DFT results

* YAu [P63/mmc]: hybrid DFT (HSE06) DOS near EF (about ±0.2 eV) 0.570 states/eV per atom
* InO2Ti4Zn [P-6m2, hexagonal]: hybrid DFT (HSE06) volume per atom 13.5 A^3/atom
* As2Nb3SiZr3 [P-62m, hexagonal]: DFT (r2SCAN) DOS near EF (about ±0.2 eV) 1.203 states/eV per atom
* Co2LaZr [P4/mmm, tetragonal]: MACE-MPA-0 (machine-learned potential) G_VRH 21.98 GPa, E_Hill 61.39 GPa, stiffness matrix element C11 160.1 GPa, stiffness matrix element C12 66.71 GPa, stiffness matrix element C13 65.64 GPa, stiffness matrix element C33 174.4 GPa
* Ga2S2Te [I41md, tetragonal]: r2SCAN+D4 ΔEf -0.74 eV/atom
* ZnSiO3 [R3c]: hybrid DFT (HSE06) volume per atom 8.4 A^3/atom; vs experiment: ZnSiO3 (C2/c): volume 11.05 Å³/atom (diffraction)
* AuPtW [P4/nmm, tetragonal]: DFT-PBEsol minimum optical phonon frequency ω_min at the Γ point (imaginary modes negative) 38.30 cm⁻¹
* Te4W3 [P63/m, hexagonal], -1.5% [1-100] uniaxial strain: PET-OMat-S (machine-learned potential) (remark: without LO-TO splitting) top zone-centre optical mode 201 cm⁻¹
* NbPt2 [Immm, orthorhombic], +1.6% (001) biaxial strain: DFT (r2SCAN) (remark: without LO-TO splitting) top zone-centre optical mode 178 cm⁻¹
* ordered HfSi0.75Ge0.25 [Pmm2, orthorhombic]: MS-B86bl ΔEf -0.40 eV/atom
* GeIrPt [P-62m, hexagonal]: PBEsol+SOC DOS near EF (about ±0.2 eV) 0.772 states/eV per atom
* K2RbScI6 [R3]: SevenNet-l3i5 (machine-learned potential) (remark: without LO-TO splitting) top zone-centre optical mode 181 cm⁻¹
* HfZrMoAu [P4mm]: DFT-PBEsol ΔEf -0.37 eV/atom
* cubic cadmium selenide [F-43m, cubic], -3% [110] uniaxial strain: WC+SOC calculated direct band gap 0.206 eV; vs experiment: unstrained CdSe (sphalerite, F-43m): band gap 1.7 eV (300 K, direct)
* GeSi5 [I-4m2, tetragonal], -3% [110] uniaxial strain: DFT-PBEsol minimum optical phonon frequency ω_min at the Γ point (imaginary modes negative) 102.7 cm⁻¹, directionally averaged lattice thermal conductivity κL at 300 K 53.74 W/(m·K), κL (⊥ c, 300 K) 58.83 W/(m·K), directionally averaged lattice thermal conductivity at 300 K without isotope scattering 58.59 W/(m·K)
* GeK2Mg3P4 [C222, orthorhombic]: DFT (r2SCAN) effective mass of electrons 0.42 m_0
* CuGePt2 [Cmmm, orthorhombic]: DFT-PBEsol incompressibility 206 GPa
* mercury oxide (HgO) [P3221, trigonal]: HSE06+D3(BJ) (remark: without LO-TO splitting) top zone-centre optical mode 629 cm⁻¹
* Li3Se4Ta [P-43m, cubic]: DFT (r2SCAN) (remark: doubtful) effective mass of electrons 1.64 m_0
* ordered Cd0.6Zn0.4Se0.4Te0.6 [Imm2, orthorhombic]: HLE16 ε∞ (isotropic average) 5.891, n∞ (orientational average) 2.427
* VZnGa2 [P4/mmm]: AM05 DOS near EF (about ±0.2 eV) 0.833 states/eV per atom, mean magnitude of the group velocity on the Fermi surface 2.790 10⁵ m/s, electron spin polarization in an energy window around EF 36.17 %, maximum local spin moment 0.387 μB
* Ag2CdPt [P4mm, tetragonal]: MACE-MPA-0 (machine-learned potential) (remark: without LO-TO splitting) top zone-centre optical mode 149 cm⁻¹
* Lu2O5Ti [C2/c, monoclinic]: AK13 (remark: doubtful) effective mass of electrons 4.14 m_0
* Cs2SrSn2Se2S2 [C2/m]: DFT-PBEsol minimum optical phonon frequency ω_min at the Γ point (imaginary modes negative) 24.73 cm⁻¹
* CuCdGaS3 [Cm]: HLE16 effective mass of electrons 0.27 m_0
* AuGe2Ni2Rh [P4mm, tetragonal]: MACE-MPA-0 (machine-learned potential) volume per atom 14.1 A^3/atom
* CSi6Sn3 [Imm2, orthorhombic], +2% (001) biaxial strain: DFT (r2SCAN) DOS near EF (about ±0.2 eV) 0.144 states/eV per atom, strain energy 7.439 meV per atom, average in-plane normal stress (+ tensile, − compressive) 2.647 GPa
* ordered Cd0.2Zn0.8Se0.4Te0.6 [R3m, rhombohedral], +1% [1-100] uniaxial strain: r2SCAN+D4 volume per atom 27.2 A^3/atom
* CdPb6S7 [I4/mmm, tetragonal]: PET-OMAD-S (machine-learned potential) incompressibility 50 GPa
* CaCdSe2 [R-3m, rhombohedral]: DFT-PBEsol effective mass of electrons 0.13 m_0
* Cu2Ni [I4/mmm, tetragonal]: DFT (r2SCAN) ab-plane electron-phonon resistivity at 300 K 2.914 μΩ-cm, phonon-induced electrical resistivity in the c direction at 300 K 3.008 μΩ-cm, electron-phonon coupling constant λ 0.145, electronic mean free path at T = 300 K 25.86 nm
* ordered PbSnS0.5Se1.5 [Pmm2, orthorhombic], -0.75% [010] uniaxial strain: DFT (r2SCAN) minimum optical phonon frequency ω_min at the Γ point (imaginary modes negative) -106.3 cm⁻¹